Crystal, Symmetry, Functional, Remark, Result, observed
NiRh2Ru, P3m1, GGA-PBEsol, -, ρ_calc 11.85 g/cc; average nearest-neighbor distance ⟨dNN⟩ 2.548 Å; a 2.664 Å; c 8.336 Å; mean distance between the rhodium site and the 12 closest atoms 2.649 Å, -
rock-salt gallium antimonide, -, GGA-PBEsol, -, ρ_calc 6.880 g/cc; average nearest-neighbor distance ⟨dNN⟩ 2.848 Å; a 5.697 Å; shortest Ga nearest-neighbor distance 2.848 Å, "GaSb (sphalerite, F-43m): density 5.66 g/cm³"
Nb5P6, P63/mcm, GGA-PBE, -, ρ_calc 5.787 g/cc; average nearest-neighbor distance ⟨dNN⟩ 2.508 Å; a 6.078 Å; c 11.67 Å; mean distance between the phosphorus site and the 5 closest atoms 2.525 Å, -
SiHfO4, Cmmm, GGA-PBEsol, -, ρ_calc 7.414 g/cc; average nearest-neighbor distance ⟨dNN⟩ 1.848 Å; a 6.329 Å; cell length b 6.501 Å; c 2.945 Å; mean distance between the silicon site and the 6 closest atoms 1.841 Å, "SiHfO4 (zircon type (hafnon), I41/amd): density 6.97 g/cm³ (synthetic)"
chalcopyrite copper gallium sulfide, I-42d, GGA-PBE, -, ρ_calc 4.213 g/cc; average nearest-neighbor distance ⟨dNN⟩ 2.324 Å; a 5.395 Å; c 10.69 Å; mean distance between the sulfur site and the 4 closest atoms 2.329 Å, "density 4.35 g/cm³ (chalcopyrite), a = 5.36, c = 10.49 Å (chalcopyrite, 298 K)"
magnesium selenide, P63mc, GGA-PBE, -, ρ_calc 3.183 g/cc; average nearest-neighbor distance ⟨dNN⟩ 2.595 Å; a 4.243 Å; c 34.56 Å; mean distance between the magnesium site and the 4 closest atoms 2.596 Å, MgSe (phase not stated): density 4.21 g/cm³
NbTi, Pm-3m, GGA-PBEsol, -, ρ_calc 6.987 g/cc; average nearest-neighbor distance ⟨dNN⟩ 2.790 Å; a 3.222 Å; mean distance between the titanium site and the 8 closest atoms 2.790 Å, -
HfSiC2, Pmm2, GGA-PBEsol, -, ρ_calc 7.791 g/cc; average nearest-neighbor distance ⟨dNN⟩ 1.830 Å; a 2.639 Å; cell length b 3.046 Å; c 6.114 Å; mean distance between the hafnium site and the 2 closest atoms 2.277 Å, -
mercury sulfide, P63mc, GGA-PBE, -, ρ_calc 7.145 g/cc; average nearest-neighbor distance ⟨dNN⟩ 2.598 Å; a 4.244 Å; c 27.73 Å; mean distance between the mercury site and the 4 closest atoms 2.599 Å, "HgS (red, P3121): density 8.09 g/cm³ (298 K)"
ZrLa2N2S2, P-6m2, GGA-PBE, -, ρ_calc 5.279 g/cc; average nearest-neighbor distance ⟨dNN⟩ 2.515 Å; a 3.722 Å; c 12.09 Å; mean distance between the lanthanum site and the 6 closest atoms 2.741 Å, -
MoVNbHfO8, Pmmm, GGA-PBEsol, -, ρ_calc 6.662 g/cc; average nearest-neighbor distance ⟨dNN⟩ 1.991 Å; a 3.104 Å; cell length b 6.616 Å; c 6.631 Å; mean distance between the molybdenum site and the 6 closest atoms 1.990 Å, -
ScBN2, P4/mmm, GGA-PBE, -, ρ_calc 3.696 g/cc; average nearest-neighbor distance ⟨dNN⟩ 2.109 Å; a 2.983 Å; c 4.231 Å; mean distance between the boron site and the 6 closest atoms 2.111 Å, -
ReSeTe, P63mc, PBE+D3(BJ), -, ρ_calc 10.27 g/cc; average nearest-neighbor distance ⟨dNN⟩ 2.583 Å; a 3.324 Å; c 13.27 Å; mean distance between the rhenium site and the 6 closest atoms 2.624 Å, -
indium phosphide, P63/mmc, GGA-PBE, -, ρ_calc 5.600 g/cc; average nearest-neighbor distance ⟨dNN⟩ 2.787 Å; a 3.881 Å; c 6.627 Å; shortest In nearest-neighbor distance 2.787 Å, "InP (zincblende, F-43m): density 4810 kg/m³ (298 K)"
B2 CoHf, -, GGA-PBEsol, not the ground state, ρ_calc 13.17 g/cc; average nearest-neighbor distance ⟨dNN⟩ 2.689 Å; a 3.105 Å; mean distance between the cobalt site and the 8 closest atoms 2.689 Å, "a = 3.165 Å (primitive cubic, powder, mechanically alloyed)"
Ru2NS, Pmm2, DFT-LDA, -, ρ_calc 8.761 g/cc; average nearest-neighbor distance ⟨dNN⟩ 2.186 Å; a 2.733 Å; cell length b 2.891 Å; c 5.954 Å; mean distance between the nitrogen site and the 6 closest atoms 2.114 Å, -
2H delafossite copper aluminum oxide, -, GGA-PBEsol, -, ρ_calc 5.134 g/cc; average nearest-neighbor distance ⟨dNN⟩ 1.867 Å; a 2.848 Å; c 11.28 Å; mean distance between the aluminum site and the 6 closest atoms 1.908 Å, "a = 2.863, c = 11.314 Å (delafossite, 2H); CuAlO2 (rhombohedral, R-3m): density 5.104 g/cm³ (X-ray)"
CoPtNi2, Pmm2, GGA-PBEsol, -, ρ_calc 13.04 g/cc; average nearest-neighbor distance ⟨dNN⟩ 2.499 Å; a 2.612 Å; cell length b 4.123 Å; c 4.392 Å; mean distance between the cobalt site and the 12 closest atoms 2.558 Å, -
Mo4O5, I4/m, GGA-PBE, doubtful: the cell's symmetry or starting geometry may have kept it from a lower structure, ρ_calc 7.695 g/cc; average nearest-neighbor distance ⟨dNN⟩ 2.110 Å; a 6.963 Å; c 4.128 Å; mean distance between the molybdenum site and the 6 closest atoms 2.159 Å, -
Ni2GdSi2, I4/mmm, GGA-PBEsol, -, ρ_calc 7.456 g/cc; average nearest-neighbor distance ⟨dNN⟩ 2.437 Å; a 3.944 Å; c 9.474 Å; mean distance between the nickel site and the 4 closest atoms 2.286 Å, "a = 3.973, c = 9.583 Å (polycrystal, 20 K, neutron powder diffraction)"
B2 CoGa, Pm-3m, GGA-PBE, -, ρ_calc 8.928 g/cc; average nearest-neighbor distance ⟨dNN⟩ 2.496 Å; a 2.882 Å; mean distance between the gallium site and the 8 closest atoms 2.496 Å, a = 2.87 Å (CsCl (B2) type)
MgSnN2, P3m1, GGA-PBEsol, -, ρ_calc 5.056 g/cc; average nearest-neighbor distance ⟨dNN⟩ 2.046 Å; a 3.420 Å; c 5.545 Å; mean radius of the first coordination shell around the tin site 1.993 Å, -
ScLaCdO4, I4mm, r2SCAN meta-GGA, -, ρ_calc 5.877 g/cc; average nearest-neighbor distance ⟨dNN⟩ 2.029 Å; a 4.140 Å; c 11.88 Å; mean distance between the cadmium site and the 5 closest atoms 2.170 Å, -
rutile titanium dioxide, P42/mnm, GGA-PBEsol, -, ρ_calc 4.257 g/cc; average nearest-neighbor distance ⟨dNN⟩ 1.947 Å; a 4.598 Å; c 2.947 Å; shortest Ti nearest-neighbor distance 1.947 Å, "density 4.23 g/cm³ (rutile, from specific gravity), a = 4.594, c = 2.959 Å (rutile)"